DFT results

N (P63/mmc); rVV10 (remark: doubtful: two programs disagree under rVV10); volume 19.9 Å³/atom
zinc-blende AlAs (F-43m); PET-OMat-S (machine-learned potential); volume 23.6 Å³/atom; vs experimental value: volume 22.67 Å³/atom (diffraction)
MoTaW4 (Cmmm); LAK; volume 16.6 Å³/atom
Nb2PtPd (P4/mmm); r²SCAN-L; volume 16.4 Å³/atom
ordered AgGaSe0.5S0.5Te (C2), -0.5% biaxial strain in the (001) plane; r2SCAN; volume 26.5 Å³/atom
Cd2HgZnSe4 (I-4); LDA; volume 26.0 Å³/atom
Mg4P6N12S (I-43m); MACE-MPA-0 (machine-learned potential); volume 12.3 Å³/atom; vs experimental value: volume 12.37 Å³/atom (diffraction)
PbSn3Te2Se2 (Cmmm); SG4; volume 29.0 Å³/atom